Formula	Space group	Case	observed	Functional	Remark	Result
orthorhombic MgVO₃ (magnesium vanadium oxide)	Cmcm, No. 63	-	-	LDA+U	-	total magnetic moment per atom 0.20 μ_B/atom
Sr2FeIr4Ge3	P-4m2	-1.5% uniaxial strain along [110]	-	PET-OMat-S (machine-learned potential)	-	ΔE vs. the undeformed cell 1.807 meV atom⁻¹; uniaxial tensile stress (negative in compression) -2.079 GPa
Si2PN3	P21	-	-	LDA	doubtful: it includes the strain energy of another functional's geometry	ΔE_f -0.68 eV/atom
tetragonal VNbO₅ (vanadium niobium oxide)	P4/nmm, No. 129	-	-	rev-vdW-DF2	doubtful	electron effective mass m* 1.51 m_e
hexagonal KScS₂ (potassium scandium sulfide)	P6₃/mmc, No. 194	-	KScS2 (R-3m): volume = 22.76 Å³/atom (292 K, diffraction)	LDA	-	mean atomic volume 21.4 A^3/atom
rhombohedral TiV₃C₃ (titanium vanadium carbide)	R3m, No. 160	-	-	GFN1-xTB (tight binding)	-	mean atomic volume 9.8 A^3/atom
ZrV2CrC4	R3m	on the lattice of ZrNb2CrC4	-	PBEsol+DMFT	-	long-time d-shell moment in the paramagnet (maximum over sites) 1.730 Bohr magnetons; maximum short-time (τ = 0) d-shell moment 2.481 Bohr magnetons
BaAgCl6	R-3m	-	-	SevenNet-0 (machine-learned potential)	-	mean atomic volume 27.8 A^3/atom
Heusler-type Mn₃Si	-	uniaxial strain ε = +0.5% along [111]	unstrained Mn3Si (D0_3, Fm-3m): ordered moment = 0.19 μB (for Mn, 4.2 K, B/D sites)	v2-sregTM	-	DOS within ~0.2 eV of E_F 0.558 states/eV per atom; mean carrier speed at the Fermi energy 2.439 10⁵ m/s; spin polarization near E_F -60.11 %; maximum local spin moment 1.473 Bohr magnetons
infinite-layer SrCuO₂	-	P = 8 GPa	-	r2SCAN+rVV10	-	mean atomic volume 12.3 A^3/atom
Hf2ZrO	Cc	+0.5% biaxial strain in the (001) plane	-	HISS	-	DOS within ~0.2 eV of E_F 0.203 states/eV per atom; ΔE vs. the undeformed cell 0.870 meV atom⁻¹; average in-plane stress (σ_xx + σ_yy)/2 (tensile > 0) 1.571 GPa
trigonal intermetallic Cu₅Ni₇	P3m1, No. 156	-	-	PET-OMat-S (machine-learned potential)	-	C44 51.46 GPa; polycrystalline Poisson's ratio ν (Hill average) 0.328; polycrystalline P-wave velocity 5.498 km s⁻¹; aggregate shear-wave velocity V_S 2.780 km s⁻¹; Debye temperature derived from elastic moduli 415.4 K
In4GaScN6	P3	-	-	LAK	-	mean atomic volume 15.2 A^3/atom
PdNiAu6	I4/mmm	-	-	WC	-	DOS within ~0.2 eV of E_F 0.489 states/eV per atom
orthorhombic RbAu₂PSe₄	I222, No. 23	-	-	r2SCAN+SOC	-	electron effective mass m* 0.71 m_e
monoclinic Ag₂ZnSiO₄	Pc, No. 7	+1.6% equibiaxial strain in (001)	-	GGA-PBEsol	doubtful	harmonic average of the effective mass of holes over crystal directions 4.060 m_e
A15 Ti₃Ir	-	uniaxial strain ε = +2% along [001]	unstrained Ti3Ir (Pm-3n): volume = 15.71 Å³/atom (diffraction)	r2SCAN+SOC	-	mean atomic volume 15.6 A^3/atom
rhombohedral Pd₃Te₈ (palladium telluride)	R3̄, No. 148	uniaxial strain ε = +2.4% along [0001]	-	AM05	-	DOS within ~0.4 eV of E_F 0.530 states/eV per atom
monoclinic intermetallic Ag₃In₄	C2/m, No. 12	-	-	TM	-	ΔE_f 0.06 eV/atom
rhombohedral MgHg₂Be₂Te₅ (magnesium mercury beryllium telluride)	R3m, No. 160	-	-	HSE	-	calculated band gap E_g 1.36 eV
orthorhombic SeO₃	Cmcm, No. 63	-	-	DD-PBE0	-	calculated minimum direct band gap 7.117 eV
LiHTe	Pmc21	+1.5% biaxial strain in the (100) plane	-	MACE-MPA-0 (machine-learned potential)	-	mean atomic volume 23.5 A^3/atom
rhombohedral Zn₂Hg₂SSe₃	R3m, No. 160	-	-	Stillinger-Weber (force field)	-	mean atomic volume 24.6 A^3/atom
tetragonal KLaSn₂O₆ (potassium lanthanum tin oxide)	I4̄2m, No. 121	-1% equibiaxial strain in (001)	-	r²SCAN	doubtful	harmonic average of the effective mass of holes over crystal directions 1.498 m_e